Computed values

CdSnGe₂O₇ [C2, No. 5] by r²SCAN -> shortest distance from Sn to its first shell of neighbours 2.041 Å, longest distance from Sn to its first shell of neighbours 2.089 Å
tetragonal BaTiO₃, (001) biaxial strain, ε = -1.2% by RPBE -> volume 14 Å³ per atom [experiment: unstrained BaTiO3 (P4mm): volume 12.86 Å³/atom (diffraction)]
ReMoO₅ [Cc, No. 9], (100) biaxial strain, ε = -1% by WC -> density of states within about 0.4 eV of the Fermi level 0.361 states/eV per atom
RbCuCrN₂ [P-4m2, No. 115] by GGA-PBEsol -> density of states within about 0.2 eV of the Fermi level 0.349 states/eV per atom, spin polarisation near the Fermi level 64.70 %, largest spin moment on one atom 1.884 μB
CdGa₂Se₄ [P1, No. 1] by GGA-PBEsol -> density 5.375 g/cm³, mean distance to the nearest neighbour 2.435 Å, lattice constant a 6.867 Å, lattice constant b 6.870 Å, lattice constant c 7.913 Å [experiment: CdGa2Se4 (defect chalcopyrite, I-4): density 5.32 g/cm³]
Ge₂SbAlS₅, 2D form, +1.6% in-plane biaxial strain by GGA-PBEsol (remark: doubtful) -> electron affinity 4.4 eV
NiCrS₂Br₂, 2D form by GGA-PBEsol (remark: doubtful) -> work function 5.6 eV
InAlAsP [R3m, No. 160] by LDA -> volume 24 Å³ per atom
Sc2SeTe2, sheet by HSE -> calculated band gap 1.5 eV
Pb₂TiSnO₆ [Amm2, No. 38] by GGA-PBE -> longest distance from Ti to its first shell of neighbours 2.037 Å
PbTi2SnO6 [P4/mmm], at 3 GPa by GGA-PBEsol -> lattice constant a 3.890 Å, lattice constant c 7.780 Å, density 7.300 g/cm³, mean distance to the nearest neighbour 2.103 Å, shortest distance from Pb to its first shell of neighbours 2.751 Å, longest distance from Pb to its first shell of neighbours 2.764 Å
Sc₄Al₃Ru [Im-3m, No. 229] by GGA-PBEsol -> energy of formation -0.5 eV per atom